Formula; Space group; System; Method; Calculated energy band gap [eV]; experimental value
Cd2STe; No. 156; -; r²SCAN; 0.5; -
TiS3; No. 11; two-dimensional (2D) nanosheet, 1 ML; rVV10; 0.3; bulk TiS3 (P21/m): band gap 0.9 eV (77 K, photocurrent spectroscopy)